Within optB86b-vdW, perovskite CoF3Rb (remark: without LO-TO splitting) is found to have a top zone-centre optical mode of 369 cm^-1. Experiment gives CoF3Rb (Pm-3m) a highest zone-centre phonon of 372.6 cm⁻¹ (infrared reflectivity fit).

sursassite (Al3H3Mn2O14Si3) was studied in rVV10, where its c33 equals 264 GPa, its c44 equals 55.5 GPa and its c66 equals 84.0 GPa.

Within MS2, rhenium silicide (Re4Si7) (Cm) is found to have a volume of 13.6 Å^3/atom.

HfAu intermetallic (P4/nmm) was studied in r2SCAN+rVV10, where its E_form equals -0.59 eV per atom.

1T-CrTe2 was studied in r2SCAN+rVV10, where its spin magnetic moment of Cr equals 2.96 μB.

GdVO4 (I41/amd) was studied in r2SCAN0, where its bulk modulus equals 140 GPa. Experiment gives it a bulk modulus of 114.6 GPa (powder, ultrasonic measurements).

Within MS2, rock-salt CaSe (Fm-3m) is found to have an E_form of -2.16 eV per atom. In the lab, CaSe (Fm-3m) shows a formation enthalpy of -368.2 kJ/mol (B1, 298.15 K).

rock salt PbTe (Fm-3m) was studied in r2SCAN+D3, where its Γ-point TO mode frequency equals 32.0 cm^-1. When it is measured, the zone-centre TO phonon is 32 cm⁻¹.